Calculated properties

Ba2InO4 in I4/mmm, no. 139 was studied in DFT (PBEsol), where its single-crystal elastic constant C44 equals 39.20 GPa, its isotropic Poisson ratio (VRH) equals 0.300, its aggregate compressional wave velocity VP equals 4.848 km/s, its polycrystalline shear wave velocity equals 2.593 km/s and its ΘD (elastic) equals 338.2 K.
Ge4MgSSe4 in R3m, no. 160 was studied in MACE-MPA-0 (machine-learned potential), where its single-crystal elastic constant C44 equals 9.28 GPa, its isotropic Poisson ratio (VRH) equals 0.292, its aggregate compressional wave velocity VP equals 3.131 km/s, its polycrystalline shear wave velocity equals 1.696 km/s and its ΘD (elastic) equals 199.9 K.
Ti4AuAg in P4/mmm, no. 123 was studied in MACE-MPA-0 (machine-learned potential), where its single-crystal elastic constant C44 equals 76.77 GPa, its isotropic Poisson ratio (VRH) equals 0.339, its aggregate compressional wave velocity VP equals 4.861 km/s, its polycrystalline shear wave velocity equals 2.398 km/s and its ΘD (elastic) equals 310.6 K.
Ba2In2O5 in P4/mmm, no. 123 was studied in SevenNet-l3i5 (machine-learned potential), where its single-crystal elastic constant C44 equals 34.08 GPa and its isotropic Poisson ratio (VRH) equals 0.373.
Within SevenNet-l3i5 (machine-learned potential), KZn2Cd2As3 in R-3m is found to have a single-crystal elastic constant C44 of 11.74 GPa, an isotropic Poisson ratio (VRH) of 0.317, an aggregate compressional wave velocity VP of 3.211 km/s, a polycrystalline shear wave velocity of 1.662 km/s and a ΘD (elastic) of 188.3 K.
Within MACE-MPA-0 (machine-learned potential), CsMg4Bi3 in P4/mmm, no. 123 is found to have a single-crystal elastic constant C44 of 9.87 GPa, an isotropic Poisson ratio (VRH) of 0.275, an aggregate compressional wave velocity VP of 2.632 km/s, a polycrystalline shear wave velocity of 1.467 km/s and a ΘD (elastic) of 149.2 K.
Within DFT (PBEsol), LaTi2Ir3 in P4/mmm, no. 123 is found to have a single-crystal elastic constant C44 of 74.79 GPa, an isotropic Poisson ratio (VRH) of 0.306, an aggregate compressional wave velocity VP of 4.616 km/s, a polycrystalline shear wave velocity of 2.438 km/s and a ΘD (elastic) of 317.2 K.
Within SevenNet-0 (machine-learned potential), BaPdSbO6 in P312 is found to have a single-crystal elastic constant C44 of 29.46 GPa, an isotropic Poisson ratio (VRH) of 0.337, an aggregate compressional wave velocity VP of 4.689 km/s, a polycrystalline shear wave velocity of 2.325 km/s and a ΘD (elastic) of 307.4 K.
In3Ga2Sb5 in I-4m2, no. 119 was studied in PET-OMAD-S (machine-learned potential), where its single-crystal elastic constant C44 equals 29.80 GPa, its isotropic Poisson ratio (VRH) equals 0.283, its Vickers hardness HV from an empirical formula equals 3.385 GPa, its aggregate compressional wave velocity VP equals 3.623 km/s, its polycrystalline shear wave velocity equals 1.992 km/s and its ΘD (elastic) equals 207.9 K.
Within PET-OMAD-S (machine-learned potential), Cd3HgS3Te in R3m, no. 160 is found to have a single-crystal elastic constant C44 of 13.00 GPa, an isotropic Poisson ratio (VRH) of 0.368, an aggregate compressional wave velocity VP of 3.540 km/s, a polycrystalline shear wave velocity of 1.619 km/s and a ΘD (elastic) of 180.9 K.
Zn2AlBiO6 in R3, no. 146 was studied in MACE-MPA-0 (machine-learned potential), where its single-crystal elastic constant C44 equals 19.54 GPa, its isotropic Poisson ratio (VRH) equals 0.381, its aggregate compressional wave velocity VP equals 5.398 km/s, its polycrystalline shear wave velocity equals 2.370 km/s and its ΘD (elastic) equals 354.8 K.
Within PET-OMat-S (machine-learned potential), InGa2Al3Sb6 in P3m1 is found to have a single-crystal elastic constant C44 of 21.00 GPa, an isotropic Poisson ratio (VRH) of 0.260, a Vickers hardness HV from an empirical formula of 3.712 GPa, an aggregate compressional wave velocity VP of 4.004 km/s, a polycrystalline shear wave velocity of 2.281 km/s and a ΘD (elastic) of 239.7 K.
Within PET-MAD-S 1.6 (machine-learned potential), BAl3PSb3 in R3m, no. 160 is found to have a single-crystal elastic constant C44 of 30.18 GPa, an isotropic Poisson ratio (VRH) of 0.355, a Vickers hardness HV from an empirical formula of 2.856 GPa, an aggregate compressional wave velocity VP of 4.554 km/s, a polycrystalline shear wave velocity of 2.161 km/s and a ΘD (elastic) of 247.5 K.
Within PET-OMat-S (machine-learned potential), Co2VSi3 in P-4m2 is found to have a single-crystal elastic constant C44 of 58.85 GPa, an isotropic Poisson ratio (VRH) of 0.330, an aggregate compressional wave velocity VP of 6.813 km/s, a polycrystalline shear wave velocity of 3.431 km/s and a ΘD (elastic) of 485.8 K.
TiMg2 in P6/mmm, no. 191 was studied in EAM (force field), where its single-crystal elastic constant C44 equals 10.69 GPa, its isotropic Poisson ratio (VRH) equals 0.359, its aggregate compressional wave velocity VP equals 6.391 km/s, its polycrystalline shear wave velocity equals 2.998 km/s and its ΘD (elastic) equals 368.5 K.
Within PET-MAD-S 1.6 (machine-learned potential), NaZnSb in P6_3/mmc, no. 194 is found to have a single-crystal elastic constant C44 of 20.64 GPa, an isotropic Poisson ratio (VRH) of 0.158, an aggregate compressional wave velocity VP of 4.002 km/s, a polycrystalline shear wave velocity of 2.550 km/s and a ΘD (elastic) of 282.2 K.
CsKNa2Te2 in P4mm, no. 99 was studied in PET-OMat-S (machine-learned potential), where its single-crystal elastic constant C44 equals 6.20 GPa, its isotropic Poisson ratio (VRH) equals 0.292, its aggregate compressional wave velocity VP equals 2.717 km/s, its polycrystalline shear wave velocity equals 1.472 km/s and its ΘD (elastic) equals 144.1 K.
Within PET-MAD-S 1.6 (machine-learned potential), MoRuAl in I4mm, no. 107 is found to have a single-crystal elastic constant C44 of 134.9 GPa, an isotropic Poisson ratio (VRH) of 0.269, an aggregate compressional wave velocity VP of 6.046 km/s, a polycrystalline shear wave velocity of 3.400 km/s and a ΘD (elastic) of 465.1 K.
HgAs2 in P-3m1, no. 164 was studied in DFT-LDA, where its single-crystal elastic constant C44 equals 19.62 GPa, its isotropic Poisson ratio (VRH) equals 0.329, its aggregate compressional wave velocity VP equals 2.923 km/s, its polycrystalline shear wave velocity equals 1.476 km/s and its ΘD (elastic) equals 177.2 K.
HgZnSe2 in P-4m2, no. 115 was studied in PET-MAD-S 1.6+D3(BJ) (machine-learned potential), where its single-crystal elastic constant C44 equals 28.12 GPa, its isotropic Poisson ratio (VRH) equals 0.340, its aggregate compressional wave velocity VP equals 3.474 km/s, its polycrystalline shear wave velocity equals 1.712 km/s and its ΘD (elastic) equals 194.2 K.
Within Stillinger-Weber (force field), Hg4SSe2Te in P-4m2 is found to have a single-crystal elastic constant C44 of 22.19 GPa, an isotropic Poisson ratio (VRH) of 0.347, an aggregate compressional wave velocity VP of 3.029 km/s, a polycrystalline shear wave velocity of 1.466 km/s and a ΘD (elastic) of 160.3 K.
Al8P7As in F-43m, no. 216 was studied in DFT (PBEsol), where its single-crystal elastic constant C44 equals 58.45 GPa, its isotropic Poisson ratio (VRH) equals 0.275, its Vickers hardness HV from an empirical formula equals 6.781 GPa, its aggregate compressional wave velocity VP equals 7.552 km/s, its polycrystalline shear wave velocity equals 4.205 km/s and its ΘD (elastic) equals 507.4 K.
Within PET-MAD-S 1.6 (machine-learned potential), InScAl3N5 in R3m is found to have a single-crystal elastic constant C44 of 46.20 GPa, an isotropic Poisson ratio (VRH) of 0.310, an aggregate compressional wave velocity VP of 8.012 km/s, a polycrystalline shear wave velocity of 4.202 km/s and a ΘD (elastic) of 607.5 K.
Within EAM (force field), WPtAg in P4/nmm is found to have a single-crystal elastic constant C44 of 45.16 GPa, an isotropic Poisson ratio (VRH) of 0.381, an aggregate compressional wave velocity VP of 3.157 km/s, a polycrystalline shear wave velocity of 1.384 km/s and a ΘD (elastic) of 183.3 K.
Within MACE-MPA-0 (machine-learned potential), CdLaCuGa2 in I-4m2, no. 119 is found to have a single-crystal elastic constant C44 of 43.59 GPa, an isotropic Poisson ratio (VRH) of 0.277, an aggregate compressional wave velocity VP of 4.017 km/s, a polycrystalline shear wave velocity of 2.230 km/s and a ΘD (elastic) of 267.6 K.
Hf2TaZr3N6 in R32, no. 155 was studied in SevenNet-l3i5 (machine-learned potential), where its single-crystal elastic constant C44 equals 125.4 GPa, its isotropic Poisson ratio (VRH) equals 0.292, its aggregate compressional wave velocity VP equals 6.545 km/s, its polycrystalline shear wave velocity equals 3.550 km/s and its ΘD (elastic) equals 518.9 K.
Within MACE-MPA-0 (machine-learned potential), ZrTeH2 in R3m is found to have a single-crystal elastic constant C44 of 66.99 GPa, an isotropic Poisson ratio (VRH) of 0.203, an aggregate compressional wave velocity VP of 5.178 km/s, a polycrystalline shear wave velocity of 3.160 km/s and a ΘD (elastic) of 431.0 K.
MoZr3Nb2N6 in P-6m2, no. 187 was studied in PET-MAD-S 1.6 (machine-learned potential), where its single-crystal elastic constant C44 equals 152.2 GPa, its isotropic Poisson ratio (VRH) equals 0.228, its aggregate compressional wave velocity VP equals 7.661 km/s, its polycrystalline shear wave velocity equals 4.546 km/s and its ΘD (elastic) equals 671.0 K.
Mg6IrAg2 in P-3m1 was studied in PET-OMAD-S (machine-learned potential), where its single-crystal elastic constant C44 equals 14.27 GPa, its isotropic Poisson ratio (VRH) equals 0.360, its aggregate compressional wave velocity VP equals 3.840 km/s, its polycrystalline shear wave velocity equals 1.795 km/s and its ΘD (elastic) equals 229.0 K.
Within DFT (PBEsol), KLi2Sb in Fm-3m, no. 225 is found to have a single-crystal elastic constant C44 of 11.83 GPa, an isotropic Poisson ratio (VRH) of 0.250, an aggregate compressional wave velocity VP of 3.856 km/s, a polycrystalline shear wave velocity of 2.225 km/s and a ΘD (elastic) of 260.0 K.
When BaRu2As2 (I4/mmm) is measured, the Debye temperature is 271 K (ThCr2Si2-type tetragonal, ceramic, calorimetric, low-temperature heat capacity). Within PET-OMAD-S (machine-learned potential), ThCr2Si2-type BaRu2As2 in I4/mmm is found to have a single-crystal elastic constant C44 of 34.09 GPa, an isotropic Poisson ratio (VRH) of 0.284, an aggregate compressional wave velocity VP of 4.064 km/s, a polycrystalline shear wave velocity of 2.232 km/s and a ΘD (elastic) of 269.3 K.
Al2CO in P-4m2, no. 115 was studied in PET-OMat-S (machine-learned potential), where its single-crystal elastic constant C44 equals 141.1 GPa, its isotropic Poisson ratio (VRH) equals 0.222, its aggregate compressional wave velocity VP equals 9.758 km/s, its polycrystalline shear wave velocity equals 5.831 km/s and its ΘD (elastic) equals 855.9 K.